* MoO2 (Fm-3m): HSE06 calculated band gap E$_{g}$ 2.52 eV
* Ra$_{2}$PdO$_{3}$ (#71), (010) surface plane, 8.2 Å thick film: LDA calculated band gap E$_{g}$ 0.00 eV
* LaScPt2 (P4/mmm): LDA calculated band gap E$_{g}$ 0.00 eV
* CsAu2F7 (C2/c), (001) surface, 9.4 Å film: HSE06 calculated band gap E$_{g}$ 4.15 eV
* CrZn$_{4}$ (#87), (110) surface plane, 8.4 Å thick film: HSE06 calculated band gap E$_{g}$ 0.00 eV
* KBiS$_{2}$ (#164), (10-10) surface plane, 10.5 Å thick film: HSE06 calculated band gap E$_{g}$ 2.23 eV [observed: bulk KBiS2 (R-3m): band gap = 1.55 eV (powder, diffuse reflectance)]
* Pd$_{2}$CuAl (#139), (100) surface plane, 8.0 Å thick film: HSE06 calculated band gap E$_{g}$ 0.00 eV
* La$_{3}$Ru$_{2}$Cu$_{4}$ (#12), (010) surface plane, 4.2 Å thick film: HSE06 calculated band gap E$_{g}$ 0.00 eV
* Cu$_{3}$Ge (#221), (311) surface plane, 11.0 Å thick film: PBEsol calculated band gap E$_{g}$ 0.00 eV
* Ba$_{4}$P$_{2}$O (#64): HSE06 calculated band gap E$_{g}$ 1.62 eV
* PbGe3Sn8S8Te2Se2 (Cm): HSE06 calculated band gap E$_{g}$ 1.18 eV
* ordered Sc$_{0.5}$In$_{0.5}$N (#26), (010) surface plane, 6.1 Å thick film: r2SCAN calculated band gap E$_{g}$ 1.54 eV
* Sr$_{4}$BiBr$_{5}$ (#12), (010) surface plane, 9.2 Å thick film: HSE06 calculated band gap E$_{g}$ 1.48 eV
* CsCl2 (C2/m): WC calculated band gap E$_{g}$ 2.54 eV
* Pt$_{5}$Al (#65), (010) surface plane, 17.5 Å thick film: LDA calculated band gap E$_{g}$ 0.00 eV
* WSSe (Pnma), sheet, 1 layer: rev-vdW-DF2 calculated band gap E$_{g}$ 1.72 eV [observed: WSSe (P3m1): optical gap = 1.9 eV (film, 1 layer, 0 K, photoluminescence)]
* InGa$_{2}$As$_{3}$ (#20), (110) surface plane, 11.0 Å thick film: HSE06 calculated band gap E$_{g}$ 1.39 eV
* YFeSi (#129): PBEsol+DMFT calculated band gap E$_{g}$ 0.00 eV
* BaPd2Sb2 (P4/nmm), (100) surface, 9.4 Å film: HSE12s calculated band gap E$_{g}$ 0.00 eV
* Sn$_{2}$PtS$_{6}$ (#12), 2D sheet, 1-layer: rVV10 calculated band gap E$_{g}$ 1.41 eV
* Sc$_{3}$PdGaSn (#139): WC calculated band gap E$_{g}$ 0.00 eV
* Ce$_{2}$Pd$_{2}$Pb (#127), (100) surface plane, 11.7 Å thick film: WC calculated band gap E$_{g}$ 0.00 eV
* In4Al2N3AsP2 (R3): r2SCAN calculated band gap E$_{g}$ 0.00 eV
* In$_{2}$ZrI$_{6}$ (#148), 2D sheet, 4-layer slab: HSE06 calculated band gap E$_{g}$ 1.95 eV